Simulation summary

WTeSe (space group C2/m)
functional: r²SCAN+D4
shear modulus G: 23 GPa
Young modulus: 59 GPa

domeykite (Cu$_3$As), (110) facet
functional: GGA-PBEsol
work function φ: 4.51 eV

Sb$_2$Se$_2$S (space group R$\bar{3}$m)
functional: HSE
calculated direct gap E$_g$^dir: 0.13 eV
calculated energy gap including spin-orbit interaction: 0.00 eV
lab value: Sb2Se2S (alloy, Pnma): band gap = 1.25 eV (nanostructure, optical absorption)

RbCdBr$_3$ (space group Pnma)
functional: r²SCAN+rVV10
net magnetic moment μ: 0.00 μB/atom

Hf$_2$Si (space group I4/mcm)
functional: r²SCAN
E$_{ad}$ of H using r²SCAN: -1.11 eV

VSe$_5$ (space group P$\bar{1}$)
functional: r²SCAN+rVV10
E$_f$: -0.39 eV/atom

Fe3Ni4 (space group I4/mmm)
functional: r²SCAN
net magnetic moment μ: 1.62 μB/atom

Zn$_2$Sn$_2$Sb$_3$P (space group C2)
functional: r²SCAN
ρ: 5.47 g/cm³
decomposition energy ΔE$_d$ (compound minus competing phases): 22 meV atom⁻¹
energy of cohesion: 2.69 eV/atom

CaCr2O4 (space group Fd-3m)
functional: r²SCAN+U
calculated energy gap: 2.83 eV

Ag$_8$Mg$_{16}$Ga$_7$SbTe$_{32}$(101) surface (space group I$\bar{4}$2m)
functional: r²SCAN
γ$_{surf}$: 0.39 J m⁻²

GaAl2Sb3 (space group Cc), (13-3) surface
functional: r²SCAN+rVV10
γ$_{surf}$: 0.74 J m⁻²

Co$_3$In$_2$O$_8$ (space group C2/m)
functional: r²SCAN
calculated energy gap: 0.00 eV

Tl$_2$Fe$_2$HfMo$_6$O$_{24}$ (space group P$\bar{1}$)
functional: r²SCAN+U
volume per atom: 16.6 Å^3/atom

SrCaMgTeO$_6$ (space group Pc)
functional: r²SCAN+U, scaled to measurement
Mn²⁺ emission energy (r2SCAN+U): 1.97 eV

B2 LiPd
functional: GGA-PBEsol
net magnetic moment μ: 0.00 μB/atom

MnRh$_5$ (space group Cmmm)
functional: r²SCAN
E$_f$: -0.14 eV/atom

Hf$_3$Zn$_3$N (space group Fd$\bar{3}$m)
functional: GGA-PBEsol
volume per atom: 14.9 Å^3/atom

InSbS$_3$ (space group Pnma)
functional: HSE06+D3
E$_f$: -0.52 eV/atom

Y$_3$ScO$_6$ (space group Ia$\bar{3}$), Pt incorporated on the Sc sublattice
functional: r²SCAN, against HSE06's band edges
donor CTL below the CB minimum: 2.46 eV
defect acceptor level above the valence band edge: 2.90 eV
ionization energy of the deepest defect level, measured from the nearer band edge: 2.46 eV
peak emission energy E$_{em}$ of the defect: 1.27 eV
classical capture barrier: 0.28 eV

AgBS2 (space group I-42d), P on S's site
functional: r²SCAN, against HSE06's band edges
donor CTL below the CB minimum: 2.62 eV
ionization energy of the deepest defect level, measured from the nearer band edge: 1.29 eV
E$_A$ − E$_V$ of the dopant: 1.29 eV

brannerite-type ThTi$_2$O$_6$(20$\bar{1}$) surface
functional: r²SCAN
valence band maximum below the vacuum level: 7.52 eV

Cd$_2$OTe (space group I$\bar{4}$2d), Zn interstitial defect
functional: the study of a defect (r²SCAN, against HSE06's band edges)
E$_f$(defect) at E$_F$ = (E$_V$ + E$_C$)/2 for the most favorable chemical potentials: 0.17 eV
interstitial E$_f$ at E$_F$ = E$_g$/2 (elemental chemical potential): -0.59 eV

WC-type VN(11$\bar{2}$0) surface (space group P$\bar{6}$m2)
functional: GGA-PBEsol
work function φ: 4.15 eV
lab value: VN (Fm-3m): work function = 3.56 eV

Sr$_2$Cu$_3$O$_5$ (space group Cmmm)
functional: r²SCAN
volume per atom: 13.2 Å^3/atom